Computed values

Compound	Space group	Functional	Result	measured
LiRaP	No. 129	r2SCAN+rVV10	atomic volume 26 Å³/atom	-
PbHfO4	No. 29	DFT (r2SCAN)	formation enthalpy -2.4 eV/atom	-
TlLuS2	P-3m1	r2SCAN+rVV10	shear modulus 28 GPa; Young's modulus 72 GPa	-
NbO-type WN	-	DFT (r2SCAN)	electrical resistivity at 300 K 19 μΩ·cm	-
CaBiS2I	C2/m	an optimally tuned hybrid with spin-orbit coupling	calculated bandgap 2.5 eV	-
LiRhCu	No. 156	DFT (PBE)	formation enthalpy -0.1 eV/atom	-
Li3MnOF3	No. 59	r2SCAN+U	atomic volume 10 Å³/atom	-
NbMoO5(ClO2)	No. 1	r2SCAN+rVV10	net magnetization 0.0 μB per atom	-
PtCu	P63/mmc	phonons alone in PBEsol, at 300 K	electron MFP at 300 K 23.4 nm	-
BiPaO4	No. 123	DFT (r2SCAN)	high-frequency dielectric constant 6.42; min. optical phonon freq. (Γ point) 80 1/cm; max. Gamma-point phonon frequency (incl. LO/TO splitting) 584 1/cm; average frequency of the IR-active modes 155 1/cm	-
NiBi6Br	Cm	r2SCAN+rVV10, from the Fermi surface	⟨ω_p⟩ 2.23 eV	-
Cs2Hg3Ge2S8	No. 2	r2SCAN+rVV10	atomic volume 28 Å³/atom	-
KRh2As2	No. 139	DFT (PBEsol)	Allen–Dynes logarithmic average frequency 14.5 meV; twice the first moment of the Eliashberg function α²F(ω) 82 meV²	-
Nb2O5	No. 55	hybrid DFT (HSE06)	atomic volume 12 Å³/atom	Nb2O5 (C2/c): volume = 11.91 Å³/atom (diffraction)
vacancy-ordered double perovskite Rb2PdCl6	No. 225	hybrid DFT (HSE06)	calculated E_g^dir 2.29 eV	-
Ca2MnCdSb2F2	No. 115	DFT (r2SCAN)	conduction-band density of states effective mass 1.10 m_0; electron effective mass in the lightest direction 0.83 m_0; maximum directional electron effective mass 3.86 m_0; energy separation to the next conduction band at the CBM 0.14 eV; valence-band DOS effective mass 1.03 m_0; hole effective mass in the lightest direction 0.24 m_0	-